Simulation summary

Compound; Symmetry; Case; Method; Result; measured
InGaO3; P63/mmc; -; DFT-PBE; "calculated density 6.45 g/cm^3; energy relative to the most stable decomposition products 2 meV per atom; energy of cohesion 4.55 eV atom⁻¹"; -
LiAl(CN2)2; C2/m; -; DFT-HSE06; magnetic moment per atom 0.00 Bohr magnetons per atom; -
CaCu2O4; Cmmm; -; DFT-r2SCAN; volume 12.5 Å³/atom; -
cubic Au2TiIn; Fm-3m, #225; -; DFT-r2SCAN; "calculated density 12.82 g/cm^3; energy relative to the most stable decomposition products 79 meV per atom; energy of cohesion 3.82 eV atom⁻¹; density of states at the Fermi energy 0.47 per eV per atom"; -
rhombohedral Sr4HgSn2; R-3m, #166; -; DFT-r2SCAN; ΔHf -0.74 eV atom⁻¹; -
ScNiIrGa4; P4/mmm; -; DFT-r2SCAN; volume 15.1 Å³/atom; -
BaAu3; P63/mmc; -; DFT-PBE; "calculated density 11.37 g/cm^3; energy relative to the most stable decomposition products 128 meV per atom; energy of cohesion 3.24 eV atom⁻¹; density of states at the Fermi energy 0.63 per eV per atom"; -
cubic RhAsTe; P2_13, #198; -; r2SCAN+rVV10; "calculated density 8.59 g/cm^3; energy relative to the most stable decomposition products -44 meV per atom; energy of cohesion 4.37 eV atom⁻¹"; RhAsTe (pyrite-type derivative): density = 8.66 g/cm³ (298 K, X-ray density)
tetragonal YAu6In; P4/mmm, #123; -; DFT-PBE; magnetic moment per atom 0.00 Bohr magnetons per atom; -
trigonal V5F12; P3, #143; -; r2SCAN+U; volume 12.6 Å³/atom; -
hexagonal NaYBeF6; P-6, #174; -; DFT-r2SCAN; volume 12.1 Å³/atom; -
cubic Cs2TlCoF6; Fm-3m, #225; -; r2SCAN+U; "calculated density 5.55 g/cm^3; energy relative to the most stable decomposition products 19 meV per atom"; -
monoclinic Fe2OF4·4H2O; C2/m, #12; -; r2SCAN+U+rVV10; magnetic moment per atom 0.00 Bohr magnetons per atom; -
tetragonal CaNi2Ga2; I4/mmm, #139; -; DFT (LDA); calculated bandgap energy 0.00 eV; -
norbergite-type Al3BO6; -; -; r2SCAN+rVV10; B0 234 GPa; -
BaMn3O4; C2/m; -; r2SCAN+U; volume 15.7 Å³/atom; -
orthorhombic LaTeI; Pnma, #62; -; DFT-PBE; magnetic moment per atom 0.00 Bohr magnetons per atom; -
pyrochlore Cd2Sb2O7; -; -; DD-r2SCANH with spin-orbit coupling; Eg^dir − Eg (DD-r2SCANH) 0.09 eV; -
hexagonal Tb3V2B10; P6/mmm, #191; -; DFT-PBE; B0 201 GPa; -
orthorhombic Na2CrO3; Cmc2_1, #36; -; a test of r2SCAN's magnetic order (no splitting calculated); average altermagnetic splitting ⟨ΔE⟩ from HSE06 0.000 eV; -
orthorhombic ZnZrN2; Pna2_1, #33; -; DFT-r2SCAN; ΔHf -1.06 eV atom⁻¹; -
orthorhombic GeS2; Pna2_1, #33; -; DFT-r2SCAN; volume 24.0 Å³/atom; GeS2 (I-42d): volume = 22.88 Å³/atom (diffraction)
orthorhombic Na2Be2Si3O9; Pnma, #62; -; DFT-r2SCAN; ΔHf -2.86 eV atom⁻¹; -
orthorhombic AmCrB4; Cmmm, #65; -; DFT-r2SCAN; ΔHf -0.50 eV atom⁻¹; -
rhombohedral KCoO2; R-3c, #167; -; r2SCAN+U; volume 17.8 Å³/atom; KCoO2 (P4/nmm): volume = 14.36 Å³/atom (diffraction)
triclinic TaTe2Br6; P-1, #2; -; r2SCAN+rVV10; ΔHf -0.74 eV atom⁻¹; -
NaAlGeO4; Pnma; -; DFT-r2SCAN; magnetic moment per atom 0.00 Bohr magnetons per atom; -
cubic Tl3NbTe4; I-43m, #217; -; DFT-r2SCAN; "calculated density 6.84 g/cm^3; energy relative to the most stable decomposition products 0 meV per atom; energy of cohesion 3.14 eV atom⁻¹"; -
orthorhombic Ca(HF2)2; Fddd, #70; -; DFT-PBE; volume 11.1 Å³/atom; -
tetragonal K2TlVS4; I-42m, #121; start: HSE06; derived from G₀W₀@HSE06; band gap increase from HSE06 to G0W0 0.59 eV; -
rhombohedral Li4Ni3F12; R-3, #148; -; r2SCAN+U; volume 9.9 Å³/atom; -
Ra2SrMoO6; C2/m; -; DFT-PBEsol; volume 15.9 Å³/atom; -